Computed values

| compound | space group | case | functional | remark | result | experiment |
|---|---|---|---|---|---|---|
| SrPbSn2O6 | Pmm2 | - | GGA-PBE | - | m_e* 0.23 m_e | - |
| GaAl5Sb6 | Cm | - | r²SCAN | - | reciprocal of the direction-averaged inverse hole effective mass 0.174 m_e | - |
| Ba2PbSn3O9 | P4/mmm | - | GGA-PBEsol | doubtful | reciprocal of the direction-averaged inverse hole effective mass 1.438 m_e | - |
| WMo3STe7 | P3m1 | - | GGA-PBE | doubtful: it includes the strain energy of another functional's geometry | formation energy from the elements -0.23 eV atom⁻¹ | - |
| SnSiC2 | P3m1 | -2.25% equibiaxial strain in (0001) | GLLB-SC | - | calculated minimum direct band gap 2.961 eV | - |
| alpha-tin monoxide | - | +1.2% equibiaxial strain in (001) | optB88-vdW | doubtful: the pseudopotential, basis or grid may have caused an error; without LO-TO splitting | highest phonon wavenumber at q = 0 (without LO–TO splitting) 412 cm-1 | - |
| Na3MnTlIn | C2221 | - | GGA-PBE | - | mean atomic volume 27.9 Å3/atom | - |
| PbSnSbH | Amm2 | cell parameters taken from PbSnSbF | rev-vdW-DF2 | - | mean nearest-neighbor separation 2.866 Å; average H-site bond length (4 nearest neighbors) 2.650 Å | - |
| Ge7Si3 | R3m | -3% equibiaxial strain in (0001) | Tersoff (force field) | - | energy difference ΔE with respect to the unstrained lattice 24.84 meV/atom; ⟨σ_∥⟩ (tension positive) -6.332 GPa | - |
| YSc2InN4 | P4mm | under an applied pressure of 7.5 GPa | revPBE | - | m_e* 0.27 m_e | - |
| CsKSnCl6 | F-43m | -2.4% strain along [001], no Poisson relaxation | rev-vdW-DF2 | - | energy difference ΔE with respect to the unstrained lattice 1.288 meV/atom; uniaxial stress σ (positive in tension) -0.600 GPa | - |
| In3PAs2 | Imm2 | - | GGA-PBE | - | bulk modulus B_0 52 GPa | - |
| CuFe7C2 | P4/mmm | -1.5% equibiaxial strain in (001) | DFT-LDA | - | spin polarisation near the Fermi level -27.02 %; largest local magnetic moment (spin contribution) 2.925 Bohr magnetons; ⟨σ_∥⟩ (tension positive) -9.248 GPa | - |
| Co3NiSi4 | R3 | +1% equibiaxial strain in (11-20) | PET-OMAD-S (machine-learned potential) | - | energy difference ΔE with respect to the unstrained lattice 2.624 meV/atom; ⟨σ_∥⟩ (tension positive) 3.897 GPa | - |
| MgBr2 (magnesium bromide) | P-3m1 | cell parameters taken from MgCl2 | PBE+D3(BJ) | - | static ε_r 6.1 | - |
| AuAlSe2 | P3m1 | - | PET-MAD-S 1.6 (machine-learned potential) | - | formation energy from the elements -0.41 eV atom⁻¹ | - |
| Cu2AuCl3 | P-3m1 | - | DFT-LDA | doubtful | N(E) within ~0.2 eV of E_F 0.196 states/eV per atom | - |
| PtNi3Ge4 | P4/mmm | - | GGA-PBEsol | - | lattice parameter a 2.983 Å; unit-cell edge length c 11.97 Å; volumetric mass density 10.32 g/cm³; mean nearest-neighbor separation 2.562 Å; shortest Ge–neighbor distance in the first coordination shell 2.520 Å; distance from Ge to its farthest first-shell neighbor 3.360 Å | - |
| MoPb2 | P6222 | - | PET-OMat-S (machine-learned potential) | - | G_H 33.82 GPa; isotropic Young's modulus in the Voigt–Reuss–Hill (VRH) scheme 90.41 GPa; single-crystal elastic constant C11 118.5 GPa; single-crystal elastic constant C12 58.83 GPa; single-crystal elastic constant C13 83.35 GPa; single-crystal elastic constant C33 178.3 GPa | - |
| cubic aluminum nitride | F-43m | (110) in-plane biaxial strain of +1.6%, no out-of-plane cell relaxation | GGA-PBE | - | min. optical phonon freq. at Γ (imag. as negative) 599.0 cm-1; mean high-frequency relative permittivity 4.688; orientationally averaged refractive index in the long-wavelength limit 2.165 | unstrained AlN (phase not stated): refractive index 2.2 (single crystal, approximate, nearly constant over 400-600 nm); unstrained AlN (zinc blende, F-43m): electronic permittivity 4.2 |
| gamma-CuBr | F-43m | - | MACE-MPA-0 (machine-learned potential) | - | G_H 11.91 GPa; isotropic Young's modulus in the Voigt–Reuss–Hill (VRH) scheme 32.39 GPa; single-crystal elastic constant C11 48.59 GPa; single-crystal elastic constant C12 33.60 GPa; single-crystal elastic constant C44 16.23 GPa; Poisson's ratio (Hill) 0.360 | C11 43.5 GPa, C12 34.9 GPa, C44 14.7 GPa |
| HfNbO4 | I41/a | - | SevenNet-0 (machine-learned potential) | without LO-TO splitting | highest phonon wavenumber at q = 0 (without LO–TO splitting) 635 cm-1 | - |
| CdPbSSe | P3m1 | - | GGA-PBEsol | - | mean atomic volume 31.3 Å3/atom | - |
| Nb4WC5 | R-3m | - | GGA-PBE | - | formation energy from the elements -0.45 eV atom⁻¹ | - |
| LaAgO2 | R-3m | under an applied pressure of 5 GPa | GGA-PBEsol | - | mean atomic volume 18.1 Å3/atom | - |
| rock-salt TiN | Fm-3m | - | GGA-PBEsol | - | mean atomic volume 9.3 Å3/atom | volume 9.51 Å³/atom (diffraction) |
| Hf3ZrO8 | P-42m | - | r²SCAN | - | mean atomic volume 11.1 Å3/atom | - |
| paraelectric hexagonal YMnO3 | P63/mmc | -1% biaxial strain in the (10-10) plane | PET-OMat-S (machine-learned potential) | - | mean atomic volume 12.8 Å3/atom | unstrained YMnO3 (P63cm): volume 12.37 Å³/atom (180 K, diffraction) |
| Fe5Pt3Ni2 | P4/mmm | -4.5% equibiaxial strain in (100) | GGA-PBEsol | doubtful | energy difference ΔE with respect to the unstrained lattice 75.38 meV/atom | - |
| RbBiSe2 | R-3m | - | GGA-PBE | - | calculated E_gap 1.07 eV | - |
| PbFe2TiO6 | R3 | - | GGA-PBE | - | largest local magnetic moment (spin contribution) 3.897 Bohr magnetons | - |
| BaCdPF | P4/nmm | - | r²SCAN | - | m_e* 0.28 m_e | - |